Calculated properties

ZrMo2Ga4 in I4/mmm, No. 139 / DFT (PBEsol) / compression modulus: 165 GPa
Hf2VS6 in R-3, No. 148, atomically thin sheet, layer count 2 / rVV10 / net magnetization: 0.11 μ_B/atom
InSnSb in P63mc / DFT (PBEsol) / density of states N(E) averaged over approximately EF ± 0.4 eV: 0.416 states/eV per atom
Ca3MnN4 in Pmn2_1, No. 31, Sc on the Ca site (Sc_Ca) (site 1 of 2), 1 in every 12 substituted / r2SCAN+rVV10 / density of states N(E) averaged over approximately EF ± 0.4 eV: 0.262 states/eV per atom / spin polarisation of the electronic states near the Fermi level: 99.96 % / total spin magnetic moment of the cell: 5 Bohr magnetons / largest on-site spin moment: 1.440 Bohr magnetons
B2 ZrCo (110) in Pm-3m, No. 221, 11.1 Å slab / SevenNet-l3i5 (machine-learned potential) (remark: not the ground state) / E_surf: 1.26 J/m²
CsCuCdSe2 in Cmme, No. 67 / GW (G₀W₀@PBEsol) / calculated energy gap: 2.71 eV
Nb3IrPt2 in P4/mmm, (110) surface, 4.0 Å film / HISS (remark: doubtful: it includes the strain energy of another functional's geometry) / E_surf: 2.81 J/m²
In2S3 in Cmc2_1, No. 36, atomically thin sheet, 1 ML / HSE06+D3 / calculated energy gap: 2.91 eV; vs experimental value: bulk In2S3 (beta, tetragonal, I41/amd): band gap = 2.0 eV (single crystal, optical absorption)
ZnTe in P6422 / bond-order (force field) (remark: doubtful: it relaxed to a cell whose proportions differ from the given one's by over 8%) / average volume per atom: 24.6 A^3/atom; vs experimental value: ZnTe (F-43m): volume = 28.22 Å³/atom (diffraction)
SrAuP (100) in I-4m2, No. 119, 6.4 Å slab / r2SCAN+SOC / density of states N(E) averaged over approximately EF ± 0.2 eV: 0.554 states/eV per atom
Sc2AgGa in P4/mmm, No. 123 / HSE06 hybrid DFT (remark: doubtful: it includes the strain energy of another functional's geometry) / heat of formation: -0.49 eV atom⁻¹
Hg2Zn3Se4Te (010) in R3m, No. 160, 8.4 Å slab / DFT-LDA / E_vac − E_VBM: 5.63 eV